{"formula": "wurtzite AlN", "case": "+3% axial strain in the [1-100] direction", "xc": "r2SCAN+D3(BJ)", "calculated band gap Eg [eV]": 4.7, "observed": "unstrained AlN (adamantine, P63mc): band gap 6.2 eV (300 K)"}
{"formula": "Al3P2As", "sg": "P3m1", "xc": "DFT-LDA", "calculated band gap Eg [eV]": 1.2}
{"formula": "zinc-blende ZnSe", "sg": "F-43m", "case": "+2.4% biaxial strain in the (001) plane", "xc": "GGA-PBEsol", "remark": "without LO-TO splitting", "highest phonon wavenumber at q = 0 (without LO–TO splitting) [cm-1]": 203, "observed": "unstrained ZnSe (zinc blende, F-43m): highest zone-centre phonon 205 cm⁻¹ (powder, 300 K, Raman scattering)"}
{"formula": "Y2C", "sg": "R-3m", "case": "-3% axial strain in the [0001] direction", "xc": "GGA-PBEsol", "remark": "doubtful", "ρ × λ parallel to the c axis [10⁻¹⁶ Ω m²]": 31.15}
{"formula": "SiC", "sg": "P3m1", "case": "at 5 GPa", "xc": "GGA-PBEsol", "calculated minimum direct band gap [eV]": 2.740, "observed": "SiC (cubic, F-43m) at ambient pressure: smallest direct gap 6.0 eV (300 K)"}
{"formula": "ScLuP2O8", "sg": "I-4m2", "xc": "PET-OMAD-S (machine-learned potential)", "atomic volume [Å^3/atom]": 11}
{"formula": "InMgBi", "sg": "P4/nmm", "xc": "SevenNet-0 (machine-learned potential)", "remark": "without LO-TO splitting", "highest phonon wavenumber at q = 0 (without LO–TO splitting) [cm-1]": 162}
{"formula": "SiSe2", "sg": "P41212", "xc": "HSE06@PBE", "calculated band gap Eg [eV]": 2.3, "observed": "SiSe2 (phase not stated): band gap 2.4 eV"}
{"formula": "beta-NaN3", "case": "at 10 GPa", "xc": "PBE0@PBE", "calculated band gap Eg [eV]": 5.6}
{"formula": "rock-salt RbCl", "sg": "Fm-3m", "xc": "GGA-PBEsol", "atomic volume [Å^3/atom]": 35, "observed": "volume 35.60 Å³/atom (diffraction)"}
{"formula": "alpha-Mg3Sb2", "case": "+2% axial strain in the [11-20] direction", "xc": "rSCAN", "calculated minimum direct band gap [eV]": 1.585}
{"formula": "TaNbMo2", "sg": "P2/m", "xc": "r2SCAN meta-GGA", "VRH Poisson's ratio": 0.352, "longitudinal sound velocity vl (polycrystalline) [km s⁻¹]": 5.338, "transverse elastic wave velocity in the polycrystal [km s⁻¹]": 2.550, "θD from the mean sound velocity [K]": 334.2}
{"formula": "RuSe2", "sg": "Pnnm", "xc": "GGA-PBEsol", "isotropic shear modulus μ (Hill approximation) [GPa]": 88.29, "VRH-averaged elastic modulus E [GPa]": 221.3, "VRH Poisson's ratio": 0.253, "longitudinal sound velocity vl (polycrystalline) [km s⁻¹]": 5.789, "transverse elastic wave velocity in the polycrystal [km s⁻¹]": 3.327}
{"formula": "SiSn", "sg": "P-6m2", "case": "-2.4% biaxial strain parallel to (0001)", "xc": "GGA-PBEsol", "B0 [GPa]": 72}
{"formula": "AlB2-type YB2", "xc": "r2SCAN meta-GGA", "ρab (phonon-limited, 300 K) [μΩ-cm]": 14.16, "phonon resistivity ρph parallel to c at T = 300 K [μΩ-cm]": 15.65, "e-ph coupling constant": 0.413, "electron mean free path at 300 K [nm]": 9.730, "observed": "resistivity 39 μΩ cm (AlB2 type, single crystal, in the basal plane), resistivity 39 μΩ cm (300 K)"}
{"formula": "hcp Mg", "sg": "P63/mmc", "xc": "WC", "ρ × λ parallel to the c axis [10⁻¹⁶ Ω m²]": 8.915}
{"formula": "WGe", "sg": "P-6m2", "xc": "GGA-PBEsol", "atomic volume [Å^3/atom]": 16}
{"formula": "Ti2RuCu", "sg": "P4mm", "xc": "GGA-PBEsol", "lowest optical phonon frequency at Γ (imaginary shown as negative) [cm-1]": 152.0}
{"formula": "Al2BAs3", "sg": "I-4m2", "xc": "HSE06 hybrid DFT", "calculated minimum direct band gap [eV]": 1.606}
{"formula": "zinc-blende ZnS", "sg": "F-43m", "case": "at 6 GPa", "xc": "PBE0@PBE", "calculated band gap Eg [eV]": 4.5, "observed": "ZnS (zincblende, F-43m) at ambient pressure: band gap 3.8 eV (direct)"}
{"formula": "rock-salt MgS", "sg": "Fm-3m", "case": "at 5 GPa", "xc": "revTPSS", "CBM effective mass [m0]": 0.35}
{"formula": "HgF2", "sg": "Fm-3m", "xc": "GGA-PBEsol", "B0 [GPa]": 102, "observed": "bulk modulus 94.4 GPa (powder, high-pressure X-ray diffraction)"}
{"formula": "Zn2SeTe", "sg": "P-4m2", "xc": "GW (G₀W₀@PBEsol)", "calculated minimum direct band gap [eV]": 1.754, "observed": "ZnSe0.5Te0.5 (alloy, F-43m): band gap 2.12 eV"}
{"formula": "zinc-blende AlP", "sg": "F-43m", "case": "+2.4% biaxial strain in the (001) plane", "xc": "PBE+D3", "calculated band gap Eg [eV]": 1.4, "observed": "unstrained AlP (zinc blende, F-43m): band gap 2.43 eV (298 K)"}